compound; symmetry; case; method; remark; work function φ [eV]; measured
C38-type manganese aluminum germanide(100) surface; -; 9.6 Å thin film; LDA; -; 4.57; -
α-tungsten monoboride(110) surface; -; 4.4 Å thin film; PBEsol; -; 4.77; -
TaVRu2(110) surface; P4/mmm; 8.3 Å thin film; PBE; -; 4.70; -
HfZrTiN3; Imm2; (010) surface, 4.5 Å film; LDA; -; 2.48; -
ordered Mg0.5Zn0.5O(100) surface; Cmmm; 15.5 Å thin film; PBE+D3(BJ); -; 5.93; -
In2SbBi(010) surface; P21/m; 4.8 Å thin film; PBE; -; 4.10; -
Ni3Cd2Sn2(001) surface; C2/m; 9.8 Å thin film; r²SCAN; -; 4.30; -
beta-molybdenum disilicide(0001) surface; -; 4.4 Å thin film; PBE; -; 4.18; MoSi2 (I4/mmm): work function 4.73 eV
In6Al(100) surface; C2/m; 11.7 Å thin film; LDA; -; 4.12; -
SnSiO4; C2; (100) surface, 5.0 Å film; PBE+D3; -; 7.12; -
TiAuCu2(110) surface; P4/mmm; 8.9 Å thin film; PBEsol; -; 4.55; -
TaMoN2(10-10) surface; P-3m1; 9.9 Å thin film; LDA; -; 4.56; -
TiVO4; I-4m2; (100) surface, 3.8 Å film; PBE; -; 4.74; -
LiFeN(11-20) surface; P63mc; 4.4 Å thin film; PBEsol; doubtful; 3.67; -
RhPtO4(010) surface; Cmmm; 9.6 Å thin film; PBEsol; -; 6.56; -
hexagonal tungsten disilicide(0001) surface; -; 13.3 Å thin film; PBE; -; 4.27; WSi2 (I4/mmm): work function 4.7 eV (300 K)
MnFe; -; (101)-oriented slab, ~8 Å thick ({111} of the parent cubic lattice); PBE; doubtful; 4.78; -
TaW; -; (100)-oriented slab, ~8 Å thick, outermost Ta replaced by Nb; PBEsol; -; 3.35; -
fcc aluminum(111) surface; -; 7.0 Å thin film; PBE; -; 3.75; work function 4.25 eV (fcc, (111) face)
CoAg(11-20) surface; P-6m2; 8.1 Å thin film; PBE; -; 4.18; -
CoPt2NiSi2(11-20) surface; R3m; 3.9 Å thin film; PBE; -; 4.66; -
MnCo(11-20) surface; P-6m2; 7.3 Å thin film; r²SCAN; doubtful; 4.44; -
HfNbCrN3(11-20) surface; P3m1; 7.9 Å thin film; PBE; doubtful; 3.53; -
CuNiTe2; -; (10-10)-oriented slab, slab thickness of about 7 Å; PBE; -; 4.70; -